compound, symmetry, case, theory, result, measured
Co5AlCu, I4mm, +1.6% biaxial strain in the (001) plane, DFT-PBEsol, unit-cell edge length a 2.597 Å; c-axis length 22.64 Å; ρ_calc 8.374 g/cm³; mean nearest-neighbour (NN) spacing 2.417 Å; shortest Al–X distance (X in the first shell) 2.440 Å; longest Al–neighbour distance in the first coordination sphere 2.597 Å, -
W3CrO12, Cm, +3% (001) biaxial strain, DFT (r2SCAN), unit-cell edge length a 10.99 Å; lattice parameter b 11.03 Å; c-axis length 3.730 Å; ρ_calc 5.843 g/cm³; mean nearest-neighbour (NN) spacing 1.759 Å; shortest W–X distance (X in the first shell) 1.744 Å, -
UPdSn, P63/mmc, -, DFT-PBEsol, unit-cell edge length a 4.914 Å; c-axis length 5.670 Å; ρ_calc 12.97 g/cm³; mean nearest-neighbour (NN) spacing 2.835 Å; shortest interatomic distance involving Pd 2.835 Å, "a = 4.608, c = 7.31 Å (CaIn2 type, X-ray diffraction)"
C2H4N2Se2, P21/c, 1 GPa, HSE06+D3, unit-cell edge length a 3.969 Å; lattice parameter b 7.945 Å; c-axis length 8.361 Å; ρ_calc 2.790 g/cm³; mean nearest-neighbour (NN) spacing 1.206 Å; shortest H–X distance (X in the first shell) 1.030 Å, -
AgBSe2, C2/c, -, DFT (r2SCAN), unit-cell edge length a 7.903 Å; lattice parameter b 8.222 Å; c-axis length 5.553 Å; ρ_calc 6.018 g/cm³; mean nearest-neighbour (NN) spacing 2.243 Å; conventional-cell β 122.2 deg, -
famatinite-type In3GaAs4, I-42m, -1.5% uniaxial strain along [001], DFT (r2SCAN), unit-cell edge length a 6.031 Å; c-axis length 11.80 Å; ρ_calc 5.523 g/cm³; mean nearest-neighbour (NN) spacing 2.531 Å; shortest Ga–X distance (X in the first shell) 2.468 Å; longest Ga–neighbour distance in the first coordination sphere 2.468 Å, -
Au2Ag2Ga, P4/mbm, -2% uniaxial strain along [110], DFT (r2SCAN), unit-cell edge length a 6.674 Å; c-axis length 4.163 Å; ρ_calc 12.17 g/cm³; mean nearest-neighbour (NN) spacing 2.640 Å; shortest Au–X distance (X in the first shell) 2.531 Å; longest Au–neighbour distance in the first coordination sphere 2.908 Å, -
MnSbS2Br, C2/m, -, DFT (r2SCAN), unit-cell edge length a 12.72 Å; lattice parameter b 3.847 Å; c-axis length 9.628 Å; ρ_calc 4.525 g/cm³; mean nearest-neighbour (NN) spacing 2.547 Å; conventional-cell β 91.63 deg, "a = 12.669, b = 3.851, c = 9.585 Å (diffraction, on the paper's own axes)"
LaPtPO, P4/nmm, -, DFT-PBEsol, unit-cell edge length a 4.178 Å; c-axis length 8.019 Å; ρ_calc 9.038 g/cm³; mean nearest-neighbour (NN) spacing 2.388 Å, -
corundum-type V2O3, -, -0.5% (11-20) biaxial strain, DFT (r2SCAN), unit-cell edge length a 4.973 Å; c-axis length 13.97 Å; ρ_calc 4.958 g/cm³; mean nearest-neighbour (NN) spacing 1.963 Å; shortest V–X distance (X in the first shell) 1.959 Å; longest V–neighbour distance in the first coordination sphere 2.074 Å, "unstrained V2O3 (R-3c): density = 4.87 g/cm³ (293 K); unstrained V2O3 (karelianite, R-3c): a = 4.99, c = 13.98 Å"
alpha-AgGaO2, -, +0.75% (0001) biaxial strain, hybrid DFT (HSE06), unit-cell edge length a 3.025 Å; c-axis length 18.52 Å; ρ_calc 7.113 g/cm³; mean nearest-neighbour (NN) spacing 2.030 Å; shortest Ag–X distance (X in the first shell) 2.095 Å; longest Ag–neighbour distance in the first coordination sphere 2.095 Å, "unstrained AgGaO2 (3-layer polytype, R-3m): a = 2.991, c = 18.555 Å (powder XRD)"
MnFe3Si4, R3, -0.8% biaxial strain in the (0001) plane, DFT-PBEsol, unit-cell edge length a 6.221 Å; c-axis length 7.724 Å; ρ_calc 6.443 g/cm³; mean nearest-neighbour (NN) spacing 2.261 Å; shortest Fe–X distance (X in the first shell) 2.253 Å; longest Fe–neighbour distance in the first coordination sphere 2.727 Å, -
Au2SnSb, Pmc21, -, DFT-PBEsol, unit-cell edge length a 3.900 Å; lattice parameter b 4.125 Å; c-axis length 10.82 Å; ρ_calc 12.10 g/cm³; mean nearest-neighbour (NN) spacing 2.808 Å, -
calcite-type InBO3, -, +1% strain applied along the [1-100] axis, DFT (r2SCAN), unit-cell edge length a 4.883 Å; c-axis length 15.45 Å; ρ_calc 5.458 g/cm³; mean nearest-neighbour (NN) spacing 1.538 Å; shortest In–X distance (X in the first shell) 2.170 Å; longest In–neighbour distance in the first coordination sphere 2.184 Å, "unstrained InBO3 (R-3c): a = 4.822, c = 15.438 Å (296 K, diffraction)"
C2H4Sb4, P21/c, -2% (010) biaxial strain, r²SCAN+D3(BJ), unit-cell edge length a 3.549 Å; lattice parameter b 16.74 Å; c-axis length 12.08 Å; ρ_calc 4.917 g/cm³; mean nearest-neighbour (NN) spacing 1.907 Å; shortest C–X distance (X in the first shell) 2.133 Å, -
HfZrTaSe6, P3m1, -0.5% (0001) biaxial strain, r²SCAN+D3(BJ), unit-cell edge length a 3.655 Å; c-axis length 18.63 Å; ρ_calc 7.123 g/cm³; mean nearest-neighbour (NN) spacing 2.644 Å; shortest Zr–X distance (X in the first shell) 2.663 Å; longest Zr–neighbour distance in the first coordination sphere 2.665 Å, -
C8H20Cl4Se2Sn, P21/c, 1 GPa, r²SCAN+D3(BJ), unit-cell edge length a 6.851 Å; lattice parameter b 11.19 Å; c-axis length 10.01 Å; ρ_calc 2.332 g/cm³; mean nearest-neighbour (NN) spacing 1.332 Å; shortest Se–X distance (X in the first shell) 1.960 Å, "C8H20Cl4Se2Sn (P21/c): a = 7.124, b = 11.536, c = 10.243 Å (single crystal, 120 K, single-crystal X-ray diffraction, on the paper's own axes)"
NaSn2As2, R-3m, -1.5% strain applied along the [1-100] axis, DFT-PBEsol, unit-cell edge length a 3.965 Å; c-axis length 27.61 Å; ρ_calc 5.381 g/cm³; mean nearest-neighbour (NN) spacing 2.751 Å; shortest Sn–X distance (X in the first shell) 2.673 Å; longest Sn–neighbour distance in the first coordination sphere 2.683 Å, "unstrained NaSn2As2 (R-3m): a = 4.006, c = 27.581 Å (diffraction)"
Ni3Ag6InSb, Cm, +1% strain applied along the [010] axis, DFT (r2SCAN), unit-cell edge length a 8.599 Å; lattice parameter b 4.102 Å; c-axis length 10.61 Å; ρ_calc 9.891 g/cm³; mean nearest-neighbour (NN) spacing 2.736 Å; shortest Ni–X distance (X in the first shell) 2.721 Å, -
BaSeP2O8, C2/m, -4.5% (001) biaxial strain, hybrid DFT (HSE06), unit-cell edge length a 7.796 Å; lattice parameter b 4.992 Å; c-axis length 8.147 Å; ρ_calc 4.275 g/cm³; mean nearest-neighbour (NN) spacing 1.658 Å; shortest P–X distance (X in the first shell) 1.507 Å, -
InAl5P2As4, P3m1, 1.5 GPa, hybrid DFT (HSE06), unit-cell edge length a 3.986 Å; c-axis length 19.58 Å; ρ_calc 3.768 g/cm³; mean nearest-neighbour (NN) spacing 2.416 Å; shortest As–X distance (X in the first shell) 2.423 Å; longest As–neighbour distance in the first coordination sphere 2.607 Å, -
Ca3Co2O6, R-3c, -, DFT (r2SCAN), unit-cell edge length a 9.050 Å; c-axis length 10.41 Å; ρ_calc 4.508 g/cm³; mean nearest-neighbour (NN) spacing 2.039 Å, "a = 9.071, c = 10.375 Å (powder, 295 K, Powder X-ray diffraction)"
MoTiCSi, R3m, at 3 GPa, DFT (r2SCAN), unit-cell edge length a 3.054 Å; c-axis length 19.08 Å; ρ_calc 5.944 g/cm³; mean nearest-neighbour (NN) spacing 2.236 Å, -
Sc7Ge2Te2, Imm2, -0.75% strain applied along the [001] axis, DFT (r2SCAN), unit-cell edge length a 4.010 Å; lattice parameter b 13.94 Å; c-axis length 8.816 Å; ρ_calc 4.819 g/cm³; mean nearest-neighbour (NN) spacing 2.798 Å; shortest Te–X distance (X in the first shell) 2.860 Å, -